| compound | symmetry | measured | functional | energy of formation [eV/atom] |
|---|---|---|---|---|
| As8Te3 | #166 | - | r2SCAN+rVV10 | 0.04 |
| Sr8Hf7WN16 | #12 | - | r2SCANh | -1.47 |
| Li3MgPt2 | #25 | - | r2SCAN+rVV10 | -0.54 |
| Ag2HgGeSe2S2 | #5 | - | r2SCAN+rVV10 | -0.25 |
| CaCoGe2O6 | C2/c | - | DFT-HSE06 | -2.03 |
| YB2C2 | #127 | - | DFT-r2SCAN | -0.54 |
| Y2Pt3Cu | R-3m | - | DFT-r2SCAN | -1.02 |
| Ca2Cu2Ga | #71 | - | DFT-r2SCAN | -0.30 |
| Zr5Al4 | #193 | formation enthalpy = -468 kJ/mol, or -0.5389 eV/atom (Knudsen effusion) | DFT-r2SCAN | -0.46 |
| sodium trivanadate | #11 | - | DFT-r2SCAN | -2.52 |
| Pd8Si | I4/mmm | - | DFT-r2SCAN | -0.19 |
| Na5ICl4 | #166 | - | DFT-r2SCAN | -1.95 |
| Ca7SnN6 | #72 | - | DFT-r2SCAN | -0.88 |
| Y2RuAg | #123 | - | DFT-r2SCAN | -0.40 |
| CdAl4Sb4S | #160 | - | HSE06+D3 | -0.31 |
| Y5Al3C4 | #12 | - | DFT-r2SCAN | -0.39 |
| Tm2CuGe2O8 | Cm | - | DFT-HSE06 | -2.42 |
| CuPdAsSe2 | #14 | - | DFT-r2SCAN | -0.16 |
| YCo3Ni2 | #191 | - | DFT-r2SCAN | -0.15 |
| Cu2ZnSiTe3S | #8 | - | r2SCAN+rVV10 | -0.29 |
| rhombohedral Ba2BiSbO6 | - | - | DFT-r2SCAN | -2.23 |
| spinel Ni3O4 | - | - | DFT-r2SCAN | -1.13 |
| Y4CuTe3 | #65 | - | r2SCAN+rVV10 | -1.21 |
| GeSb4Se4 | #164 | - | r2SCAN+rVV10 | -0.18 |
| AuIn5Te8 | P-42m | - | r2SCAN+rVV10 | -0.38 |
| Hg12Cd11VO24 | #12 | - | DFT-r2SCAN | -0.91 |
| CuNb4Te2Se6 | #12 | - | r2SCAN+D4 | -0.81 |
| Ba2HfO4 | #139 | - | PBE0 | -3.25 |
| NaZr2AsTe2 | #166 | - | DFT (LDA) | -1.11 |
| Sr16BeZn7P16 | #1 | - | HSEsol | -1.05 |
| Mg7Pt2Au2 | #139 | - | DFT-r2SCAN | -0.59 |
| 6H-strontium manganese trioxide | - | - | r2SCAN+U | -2.54 |